crystal & space group & case & measured & method & remark & result \\
\hline
Ni3Sn & #59 & - & Ni3Sn (Fm-3m): volume = 13.37 Å³/atom (diffraction) & PBEsol & - & cell volume per atom 12.4 Å³ per atom \\
(100) Zr4CP4 surface & #139 & 6.9 Å film & - & r2SCAN & doubtful: it includes the strain energy of another functional's geometry & surface energy 0.86 J/m² \\
(100) ZrCuSiAs surface & #129 & 5.5 Å film & - & PET-MAD-S 1.6 (machine-learned potential) & - & surface energy 1.83 J/m² \\
MoReS4 & #12 & two-dimensional (2D) nanosheet, 2 layers & - & LDA & - & electron work function 4.68 eV \\